Simulation summary

DFT (r2SCAN) predicts that Li₂MoO₄ (I4̄2d, #122) has a crystallographic density Dx of 3.31 g/cc, an energy relative to competing phases of 16 meV/atom and an atomisation energy per atom of 5.18 eV/atom. As measured, Li2MoO4 (R-3) has a density of 3.03 g/cm³ (single crystal).
DFT (r2SCAN) gives ClFe₂H₃O₃ (R3̄m, #166) an average volume per atom of 11.1 Å³ per atom. In the lab, ClFe2H3O3 (Pnma) shows a volume of 11.50 Å³/atom (293 K, diffraction).
r²SCAN+U predicts that LiMnO₂ (Pnma, #62) has a ΔHf of -2.15 eV/atom. When LiMnO2 (Pmmn) is measured, the formation enthalpy is -839.4 kJ/mol (powder, 300 K).
DFT (r2SCAN) predicts that MgO₅V₄ (C2/m, #12) has a net magnetization of 0.00 μB/atom.